Calculated properties

ScNi2Al2Si (Pmmn) by r²SCAN -> volume 14.2 Å3/atom
CdGaMoO$_{4}$ (R3m) by r2SCAN+U -> volume 12.5 Å3/atom
AgFeF$_{5}$ (C2/c) by r2SCAN+U -> volume 14.0 Å3/atom
SrMg$_{2}$Ge (Cmcm) by r²SCAN -> volume 25.4 Å3/atom
Cu$_{5}$Si$_{2}$S (P$\bar{1}$) by r²SCAN -> volume 14.3 Å3/atom
zinc telluride (ZnTe) (P4/nmm) by r2SCAN+rVV10 -> volume 27.6 Å3/atom; vs experiment: ZnTe (F-43m): volume 28.22 Å³/atom (diffraction)
Y$_{4}$Sc$_{6}$Zr$_{4}$Rh$_{9}$B$_{22}$ (P6/mmm) by r²SCAN -> volume 12.2 Å3/atom
hexagonal rhenium diboride (P6$_{3}$/mmc) by r²SCAN -> volume 9.1 Å3/atom; vs experiment: volume 9.08 Å³/atom (diffraction)